DFT results

half-Heusler NiMnSb, external pressure of 5 GPa by r²SCAN → net spin moment 1.3 μB per atom; vs experiment: NiMnSb (F-43m): net moment 1.34 μB/atom (at 5 K, by SQUID magnetometry, on a polycrystal of several large grains)
CrVO<sub>4</sub> [Cmmm] by LDA → net spin moment 0.5 μB per atom
Pt<sub>2</sub>RuIrSi<sub>4</sub> [Pm], external pressure of 12 GPa by LAK → net spin moment 0.0 μB per atom
Mn<sub>3</sub>Ge [P6<sub>3</sub>/mmc] by revTPSS → net spin moment 1.3 μB per atom; vs experiment: Mn3Ge (D0_22, I4/mmm): saturation moment per atom 0.23 μB (298 K, composition Mn3.4Ge)
Li<sub>2</sub>MnTa<sub>3</sub>O<sub>8</sub> [R3m] by GGA-PBEsol → net spin moment 0.3 μB per atom
Ni<sub>20</sub>B<sub>6</sub>Sn<sub>3</sub> [Fm-3m], +3% strain along the [111] axis, no transverse cell relaxation by GGA-PBEsol (remark: doubtful) → net spin moment 0.0 μB per atom
ilmenite-type MnNiO<sub>3</sub>, ε_[1-100] = +3%, uniaxial by PW91 (remark: not the ground state) → net spin moment 1.0 μB per atom; vs experiment: unstrained MnNiO3 (R-3): saturation moment per atom 0.088 μB (298 K, room temperature, not ground state)
CdMnTe2 [I-42d] by GGA-PBEsol (remark: not the ground state) → net spin moment 1.3 μB per atom
PdFe [P-6m2] by GGA-PBE → net spin moment 1.6 μB per atom; vs experiment: PdFe (disordered fcc, Fm-3m): saturation moment per atom 1.5 μB (298 K, atomically disordered)
FeZnO<sub>2</sub> [P4mm] by LDA (remark: doubtful) → net spin moment 0.6 μB per atom
SbFeNi2O6 [P21/c] by r²SCAN → net spin moment 0.1 μB per atom
Mn6RuPdN2 [P4/mmm], +1.5% biaxial strain in the (001) plane by GGA-PBE (remark: doubtful) → net spin moment 1.3 μB per atom